With PBE, we obtain for FeO₃SSc₂ [P6̄m2] (remark: doubtful: it includes the strain energy of another functional's geometry) a heat of formation of -2.29 eV atom⁻¹.
Calculations on Fe₅Mn₃ [Cmm2] (+4.5% shear strain between [100] and [001]) with PBEsol yield a computed E_g of 0.00 eV.
Calculations on Ag₃PO₄ (silver orthophosphate) [C2/c] (-2% biaxial strain in the (010) plane) with PBE yield a harmonic average of the effective mass of holes over crystal directions of 1.604 m_e, an E_strain of 2.442 meV atom⁻¹ and a direction-averaged in-plane stress σ_ip (positive for tension) of -1.217 GPa.
Calculations on ScAlGa6O12 [P1] (+1.5% biaxial strain in the (001) plane, other dimensions held) with HSE06 yield a computed minimum direct band gap of 4.136 eV.
Calculations on AsBGaN [P6̄m2] (+2% uniaxial strain along [11-20]) with PET-OMAD-S+D3(BJ) (machine-learned potential) yield an E_strain of 6.161 meV atom⁻¹ and a uniaxial stress (tension positive) of 6.287 GPa.
Calculations on AlCu [P4/mmm] with PET-OMat-S (machine-learned potential) (remark: doubtful: it relaxed to a cell whose proportions differ from the given one's by over 8%) yield a lowest zone-centre optic mode frequency (negative when imaginary) of 214.1 cm^-1.
Calculations on B1 yttrium monoselenide (-1% biaxial strain in the (001) plane) with PBE yield a lowest zone-centre optic mode frequency (negative when imaginary) of 195.3 cm^-1.
Calculations on Fe₂TiO₄ (iron orthotitanate) [Fd3̄m] with PET-OMat-S (machine-learned potential) yield a Hill shear modulus of 36.50 GPa, an E_Hill of 101.5 GPa, a single-crystal elastic constant C11 of 195.1 GPa, a single-crystal elastic constant C12 of 132.5 GPa, a single-crystal elastic constant C44 of 40.47 GPa and a Poisson's ratio from the Hill-averaged bulk and shear moduli of 0.390.
With HSEsol, we obtain for S₅Se₃Sn₂Zr₂ [Pm] a computed minimum direct band gap of 1.166 eV.
With PBE, we obtain for CdSnO₃ (cadmium metastannate) [R32] (+1.5% biaxial strain in the (11-20) plane) an E_strain of 3.222 meV atom⁻¹ and a direction-averaged in-plane stress σ_ip (positive for tension) of 2.629 GPa.
With MACE-MPA-0 (machine-learned potential), we obtain for Ca₂O₆ReTi [Fm3̄m] an incompressibility of 189 GPa.
With PBEsol, we obtain for Sn2HfSiO8 [Cmm2] a computed E_g of 2.04 eV.
With PBEsol, we obtain for RuO₂ (ruthenium(IV) oxide) [I4₁/amd] a V/N of 11.8 Å³ per atom. Experimentally, RuO2 (P42/mnm) has a volume of 10.46 Å³/atom (diffraction).
Calculations on LuNbO₄ (lutetium niobate) [P4̄m2] with PBEsol (remark: doubtful) yield a conduction-band effective mass of 0.58 m_e.
Calculations on ZrSiS (zirconium silicon sulfide) [P4/nmm] (+1.6% biaxial strain in the (110) plane, other dimensions held) with PBEsol yield an E_strain of 8.399 meV atom⁻¹ and a direction-averaged in-plane stress σ_ip (positive for tension) of 5.176 GPa.
With PET-OMAD-S (machine-learned potential), we obtain for BrNPt₂ [P4̄m2] a Hill shear modulus of 26.72 GPa, an E_Hill of 74.69 GPa, a single-crystal elastic constant C11 of 167.8 GPa, a single-crystal elastic constant C12 of 60.36 GPa, a single-crystal elastic constant C13 of 117.8 GPa and a single-crystal elastic constant C33 of 237.5 GPa.